With PET-OMat-S (machine-learned potential), we obtain for a neutral Si interstitial in α-Si3N4 in P31c (28-atom cell, N-rich) a formation energy of 8.47 eV.
With DFT-PBEsol, we obtain for the (10-10) face of Ag-Al compound AgAl in R-3m (d_slab = 6.7 Å) a work function of 4.34 eV.
With DFT-PBE, we obtain for MgCd2Te3 (magnesium cadmium telluride) in P3m1 a formation energy of -0.60 eV/atom.
Calculations on the (11-20) face of wurtzite BN (d_slab = 5.1 Å) with DFT-PBEsol (remark: doubtful: it includes the strain energy of another functional's geometry) yield a surface energy of 2.42 J/m2.
Calculations on GeS2Sb2Te2 in R3m with rev-vdW-DF2 yield a calculated gap between filled and empty levels of 0.000 eV.
With HSE06+D4, we obtain for V_Zn (q = 0) in ordered Mg0.6Zn0.4O in R-3m (calculated in a cell of 40 atoms) a calculated widest gap near the Fermi level of 4.060 eV, a calculated gap between filled and empty levels of 0.000 eV, a net spin moment of the cell of 2 μB and a largest spin moment on one atom of 0.290 μB.
Calculations on a slab model of the (110) surface of BaTe (barium telluride) (~10 Å thick, outermost Ba replaced by Sr) with DFT-PBE yield a calculated smallest direct gap of 1.903 eV.
Calculations on Ga5Sb2P2As in Pm with DFT-HSE06 yield a calculated band gap of 1.00 eV.
Calculations on chalcopyrite LiInSe2 in I-42d with DFT-HSE06 yield a calculated band gap of 2.63 eV. In the lab, LiInSe2 (Pna21) shows a band gap of 2.83 eV (300 K, UV-vis-NIR transmission).
With DFT-PBEsol, we obtain for GeHgSe2 in Pmn21 a lattice constant a of 3.921 Å, a lattice constant b of 4.519 Å, a lattice constant c of 10.55 Å, a density of 7.655 g/cm³, a mean distance to the nearest neighbour of 2.492 Å and a shortest distance between two atoms of 2.426 Å.
With DFT (LDA), we obtain for the (100) face of SeTe5 in C2 (d_slab = 11.8 Å) an ionization energy of 5.24 eV.
With r2SCAN+D3(BJ), we obtain for a nanosheet of ordered InTe0.5Se0.5 in P63mc (1 ML) a cleavage energy of 0.25 J/m2.